DFT results

| formula | space group | theory | formation energy [eV per atom] | expt. |
|---|---|---|---|---|
| InP | - | optB86b-vdW | -0.20 | formation enthalpy -22 kcal/mol |
| Ba(IO3)2·H2O | C2/c | rVV10 | -1.17 | formation enthalpy -1337 kJ/mol for Ba(IO3)2(H2O) (monoclinic, 298 K) |
| cubic Nb3Sn | - | LDA | -0.21 | NbSn0.3333 (alloy, Pm-3n): formation enthalpy -21.59 kJ/mol (298 K, Knudsen effusion mass spectrometry at high temperature) |
| orthorhombic Ga2S4Sr | Fddd | HSE06+D3 | -1.39 | - |
| orthorhombic Br2Pb | - | PBE | -0.94 | formation enthalpy -66.2 kcal/mol (PbCl2 type, 298 K) |
| hexagonal As2EuIn2 | P6_3/mmc | r²SCAN+D3 | -0.80 | - |
| MnP-type GePt | - | revPBE+D3 | -0.50 | formation enthalpy -90.79 kJ/mol (direct synthesis calorimetry) |
| B20 MnSi | P2_13 | optB86b-vdW | -0.46 | formation enthalpy -60 kJ/mol |
| RuGa2 | Fddd | BLYP | -0.22 | formation enthalpy -123 kJ/mol, or -0.425 eV per atom (give or take 0.017, by direct synthesis calorimetry) |
| hexagonal GeMn3 | - | r²SCANh | -0.08 | - |
| SrMn2As2 | P-3m1 | rev-vdW-DF2 | -0.57 | - |
| LaAu | Pnma | HSEsol | -0.82 | - |
| monoclinic Na6OS8Si3 | P2_1/c | revPBE | -1.17 | - |
| CCr2Ge MAX phase | P6_3/mmc | BEEF-vdW | -0.04 | - |
| orthorhombic FeSi2 | Cmce | r²SCAN+D4 | -0.33 | formation enthalpy -18.6 kcal/mol (298 K) |
| D022 TaPd3 | I4/mmm | BEEF-vdW, with its ensemble's spread | -0.43 | formation enthalpy -144.4 kJ/mol, or -0.3742 eV/atom (direct synthesis calorimetry at 1473 K) |
| Fe3P | I-4 | PBE | -0.36 | formation enthalpy -164 kJ/mol (298 K) |
| cubic Cs2F6KMn | - | BLYP | -2.82 | - |
| cubic AgBiCl6Cs2 | - | BLYP | -1.41 | - |
| tellurantimony (Sb2Te3) | - | r²SCAN0 | -0.11 | formation enthalpy -56.5 kJ/mol (rhombohedral, 298 K) |
| monoclinic CuO | C2/c | vdW-DF3-opt2 | -0.72 | formation enthalpy -157 kJ/mol, or -0.814 eV/atom (298 K) |
| L12 AuCu3 | - | LDA | -0.04 | formation enthalpy -29 kJ/mol, or -0.074 eV/atom (320 K) |
| spinel Cr2Se4Zn | - | PBEsol | -0.54 | - |
| orthorhombic Dy4GaS9Sb | Aea2 | rev-vdW-DF2 | -1.66 | - |